MnP-type IrSi (space group Pnma) / PET-MAD-S 1.6 (machine-learned potential) / atomic volume 14.4 Å³/atom; vs experiment: volume = 13.99 Å³/atom (diffraction)
C4Nb2Ti3 (space group C2/m) / vdW-DF-cx / DOS near EF (about ±0.2 eV) 0.362 states/eV per atom
Au5Pu (space group P6/mmm) / SCAN+rVV10 / net spin moment 0.97 μB/atom
Cu4Se6SnZr (space group Cm) / PBEsol / theoretical band-gap energy 0.00 eV
MoRuSi (space group P-6m2) / PBEsol / DOS near EF (about ±0.2 eV) 0.380 states/eV per atom / Fermi velocity averaged over the Fermi surface 5.243 10⁵ m/s / GH 101.3 GPa / Young's modulus E in the Hill approximation 270.1 GPa / elastic tensor component C11 457.7 GPa / elastic tensor component C12 300.0 GPa
H4Hf4I4SeTe3 (space group R3m) / PBE0 / theoretical minimum vertical band gap 3.344 eV
CaMnRuSi2 (space group I-4m2), 120° spiral spin structure / r2SCAN / theoretical band-gap energy 0.00 eV
Cd4HgO5 (space group C2/m) / PBEsol / theoretical band-gap energy 0.00 eV